DFT results

Formula, Symmetry, System, Functional, V/N [Å³ per atom], measured
Cu3AsS4, P-43m, +1% uniaxial strain along [110], DFT (r2SCAN), 18.2, unstrained Cu3AsS4 (Pmn21): volume 18.37 Å³/atom (diffraction)
Cu4Ca4SbAs3, "I4mm, No. 107", 20 GPa, PET-OMat-S (machine-learned potential), 16.8, -